First-principles data

Q: What does GGA-PBEsol give for MgO6Si2Zn (#8) (+1.5% biaxial strain in the (100) plane)?
A: The unit cell dimension a is 12.51 Å, the unit cell dimension b is 2.942 Å, the c is 5.693 Å, the D_calc is 3.905 g/cm^3, the average distance from each atom to its closest neighbor is 1.715 Å and the min. Mg–1NN distance is 2.003 Å.

Task: estimate the r²SCAN result for FKNb4O5 (#123).
Answer: unit cell dimension a 4.161 Å, c 8.374 Å, D_calc 5.838 g/cm^3, average distance from each atom to its closest neighbor 2.171 Å, min. F–1NN distance 2.195 Å and maximum first-shell bond length around fluorine 2.195 Å
As measured, it has a = 4.155, c = 8.377 Å (X-ray diffraction).

Task: estimate the GGA-PBEsol result for BaBiBrO2 (#107) (-2% uniaxial strain along [110]).
Answer: unit cell dimension a 4.025 Å, c 13.61 Å, D_calc 6.905 g/cm^3, average distance from each atom to its closest neighbor 2.534 Å, min. Bi–1NN distance 2.235 Å and maximum first-shell bond length around bismuth 2.235 Å

Task: estimate the GGA-PBEsol result for TaPtAl2 (Pmc21) (+2% uniaxial strain along [001]).
Answer: unit cell dimension a 4.505 Å, unit cell dimension b 5.626 Å, c 4.959 Å, D_calc 11.36 g/cm^3, average distance from each atom to its closest neighbor 2.714 Å and min. Ta–1NN distance 2.752 Å

Task: estimate the GGA-PBEsol result for Ge2Si4W3 (#139) (+2.25% biaxial strain in the (001) plane).
Answer: unit cell dimension a 3.312 Å, c 23.64 Å, D_calc 10.37 g/cm^3, average distance from each atom to its closest neighbor 2.596 Å, min. Ge–1NN distance 2.652 Å and maximum first-shell bond length around germanium 2.717 Å

Q: What does GGA-PBE give for N6Nb5V (#187) (-1% biaxial strain in the (11-20) plane)?
A: The unit cell dimension a is 2.940 Å, the c is 16.31 Å, the D_calc is 8.089 g/cm^3, the average distance from each atom to its closest neighbor is 2.164 Å, the min. V–1NN distance is 2.103 Å and the maximum first-shell bond length around vanadium is 2.123 Å.

Task: estimate the GGA-PBEsol result for InLiPbPt (#216).
Answer: unit cell dimension a 6.706 Å, D_calc 11.54 g/cm^3 and average distance from each atom to its closest neighbor 2.904 Å

Q: What does PBE+D3(BJ) give for TaWS2Se2 (P3m1)?
A: The unit cell dimension a is 3.290 Å, the c is 12.35 Å, the D_calc is 8.416 g/cm^3, the average distance from each atom to its closest neighbor is 2.480 Å, the min. S–1NN distance is 2.426 Å and the maximum first-shell bond length around sulfur is 2.451 Å.

Q: What does GGA-PBEsol give for t-O2Zr (-0.75% uniaxial strain along [110])?
A: The unit cell dimension a is 3.577 Å, the c is 5.183 Å, the D_calc is 6.172 g/cm^3, the average distance from each atom to its closest neighbor is 2.074 Å, the min. Zr–1NN distance is 2.074 Å and the maximum first-shell bond length around zirconium is 2.074 Å.
In experiments on unstrained O2Zr (tetragonal, P42/nmc), a = 5.11 Å (face-centred fluorite-type cell) and the density is 6.1 g/cm³ (theoretical density).

Q: What does PBE+D3(BJ) give for WMo3S6Se2 (P3m1) (+2% biaxial strain in the (0001) plane)?
A: The unit cell dimension a is 3.244 Å, the c is 24.30 Å, the D_calc is 6.166 g/cm^3, the average distance from each atom to its closest neighbor is 2.438 Å, the min. S–1NN distance is 2.412 Å and the maximum first-shell bond length around sulfur is 2.423 Å.

Q: What does GGA-PBEsol give for Li2NbO6Ta (#148) (+1.5% uniaxial strain along [11-20])?
A: The unit cell dimension a is 5.180 Å, the c is 13.66 Å, the D_calc is 5.974 g/cm^3, the average distance from each atom to its closest neighbor is 1.984 Å, the min. Nb–1NN distance is 1.977 Å and the maximum first-shell bond length around niobium is 1.988 Å.

Task: estimate the GGA-PBEsol result for Cd4SSe3 (#47).
Answer: unit cell dimension a 3.932 Å, unit cell dimension b 5.579 Å, c 7.885 Å, D_calc 6.898 g/cm^3 and average distance from each atom to its closest neighbor 2.759 Å

Q: What does r²SCAN give for AlAs?
A: The unit cell dimension a is 5.677 Å, the D_calc is 3.700 g/cm^3 and the average distance from each atom to its closest neighbor is 2.458 Å.
When AlAs (F-43m) is measured, a = 5.66 Å (cubic, single crystal, 300 K) and the density is 3.76 g/cm³ (zincblende, calculated from lattice parameter).

Q: What does GGA-PBEsol give for Bi4IO4P (#12) (+0.75% biaxial strain in the (001) plane)?
A: The unit cell dimension a is 12.80 Å, the unit cell dimension b is 3.890 Å, the c is 8.096 Å, the D_calc is 9.035 g/cm^3, the average distance from each atom to its closest neighbor is 2.426 Å and the min. O–1NN distance is 2.215 Å.

Task: estimate the r²SCAN result for MoN3TiV (#44).
Answer: unit cell dimension a 2.954 Å, unit cell dimension b 4.214 Å, c 9.122 Å, D_calc 6.925 g/cm^3, average distance from each atom to its closest neighbor 2.067 Å and min. Ti–1NN distance 2.060 Å

Task: estimate the GGA-PBE result for GeN8Si3Sn2 (#6) (-1.2% uniaxial strain along [001]).
Answer: unit cell dimension a 8.126 Å, unit cell dimension b 3.118 Å, c 8.077 Å, D_calc 4.663 g/cm^3, average distance from each atom to its closest neighbor 1.803 Å and min. Sn–1NN distance 2.000 Å

Q: What does PBE+D3(BJ) give for MoSe3TeW (#156) (-1.5% uniaxial strain along [1-100])?
A: The unit cell dimension a is 3.299 Å, the c is 13.01 Å, the D_calc is 8.649 g/cm^3, the average distance from each atom to its closest neighbor is 2.556 Å, the min. W–1NN distance is 2.527 Å and the maximum first-shell bond length around tungsten is 2.712 Å.

Task: estimate the GGA-PBE result for NbO6Sr2Ti (#123).
Answer: unit cell dimension a 4.007 Å, c 8.007 Å, D_calc 5.322 g/cm^3, average distance from each atom to its closest neighbor 2.149 Å, min. Nb–1NN distance 2.004 Å and maximum first-shell bond length around niobium 2.010 Å

Q: What does GGA-PBEsol give for Si2CGe (P3m1)?
A: The unit cell dimension a is 3.421 Å, the c is 11.82 Å, the D_calc is 3.904 g/cm^3 and the average distance from each atom to its closest neighbor is 2.055 Å.

Task: estimate the GGA-PBEsol result for BiNi2Y5 (#140) (+1.2% biaxial strain in the (001) plane).
Answer: unit cell dimension a 7.690 Å, c 13.12 Å, D_calc 6.597 g/cm^3, average distance from each atom to its closest neighbor 2.907 Å, min. Ni–1NN distance 2.827 Å and maximum first-shell bond length around nickel 3.015 Å

Q: What does GGA-PBEsol give for IrRu3 (#25)?
A: The unit cell dimension a is 2.700 Å, the unit cell dimension b is 4.272 Å, the c is 4.678 Å, the D_calc is 15.25 g/cm^3 and the average distance from each atom to its closest neighbor is 2.642 Å.

Task: estimate the GGA-PBEsol result for Cd4S2SeTe (#8) (+1.5% uniaxial strain along [010]).
Answer: unit cell dimension a 15.74 Å, unit cell dimension b 4.359 Å, c 7.349 Å, D_calc 5.353 g/cm^3, average distance from each atom to its closest neighbor 2.586 Å and min. Cd–1NN distance 2.539 Å

Q: What does GGA-PBEsol give for CoMn2Ni (#10) (+2.4% biaxial strain in the (001) plane)?
A: The unit cell dimension a is 4.286 Å, the unit cell dimension b is 2.481 Å, the c is 4.217 Å, the D_calc is 8.959 g/cm^3, the average distance from each atom to its closest neighbor is 2.443 Å and the min. Co–1NN distance is 2.443 Å.

Q: What does GGA-PBE give for beta-Sn3N4 (P63/m) (-1.5% uniaxial strain along [0001])?
A: The unit cell dimension a is 8.975 Å, the c is 3.419 Å, the D_calc is 5.739 g/cm^3, the average distance from each atom to its closest neighbor is 2.047 Å, the min. N–1NN distance is 2.047 Å and the maximum first-shell bond length around nitrogen is 2.077 Å.
When unstrained Sn3N4 (γ, spinel, Fd-3m) is measured, the density is 7.42 g/cm³.

Task: estimate the GGA-PBEsol result for Al3CoCu (#156) (-2% biaxial strain in the (11-20) plane).
Answer: unit cell dimension a 3.991 Å, c 4.798 Å, D_calc 5.025 g/cm^3, average distance from each atom to its closest neighbor 2.367 Å, min. Al–1NN distance 2.335 Å and maximum first-shell bond length around aluminum 3.061 Å

Task: estimate the GGA-PBEsol result for C2Mo3V (#7) (+2% biaxial strain in the (001) plane).
Answer: unit cell dimension a 4.744 Å, unit cell dimension b 6.066 Å, c 5.051 Å, D_calc 8.291 g/cm^3, average distance from each atom to its closest neighbor 2.053 Å and min. Mo–1NN distance 2.070 Å

Q: What does GGA-PBEsol give for Bi-IV (+0.5% biaxial strain in the (100) plane)?
A: The unit cell dimension a is 11.27 Å, the unit cell dimension b is 6.697 Å, the c is 6.565 Å, the D_calc is 11.20 g/cm^3, the average distance from each atom to its closest neighbor is 3.296 Å and the min. Bi–1NN distance is 3.256 Å.
Measurements on Bi (Cmce) find a = 4.53, c = 4.87 Å (film, 1 layer, 295 K, STM, on the paper's own axes). Measurements on unstrained Bi (rhombohedral, R-3m) find a density of 9.8 g/cm³ (298 K).

Q: What does GGA-PBEsol give for SrTaP2Cl (Ima2) (+3.6% biaxial strain in the (001) plane)?
A: The unit cell dimension a is 10.10 Å, the unit cell dimension b is 7.190 Å, the c is 6.388 Å, the D_calc is 5.238 g/cm^3, the average distance from each atom to its closest neighbor is 2.530 Å and the min. Sr–1NN distance is 2.964 Å.

Q: What does GGA-PBE give for Ge2NiPd (#31) (+0.5% uniaxial strain along [001])?
A: The unit cell dimension a is 3.557 Å, the unit cell dimension b is 5.613 Å, the c is 6.115 Å, the D_calc is 8.441 g/cm^3, the average distance from each atom to its closest neighbor is 2.440 Å and the min. Ni–1NN distance is 2.450 Å.

Q: What does GGA-PBEsol give for rock-salt MgS?
A: The unit cell dimension a is 5.180 Å, the D_calc is 2.694 g/cm^3 and the average distance from each atom to its closest neighbor is 2.590 Å.
Experiment gives MgS (Fm-3m) a = 5.2 Å (cubic, 298 K) and a density of 2.68 g/cm³ (pycnometry).

Task: estimate the LDA result for GaInP2 (#156).
Answer: unit cell dimension a 3.951 Å, c 13.09 Å, D_calc 4.628 g/cm^3 and average distance from each atom to its closest neighbor 2.399 Å

Q: What does GGA-PBE give for Al5CuMoW (#123) (-1.6% biaxial strain in the (001) plane)?
A: The unit cell dimension a is 3.714 Å, the c is 8.344 Å, the D_calc is 6.899 g/cm^3, the average distance from each atom to its closest neighbor is 2.626 Å, the min. W–1NN distance is 2.626 Å and the maximum first-shell bond length around tungsten is 2.725 Å.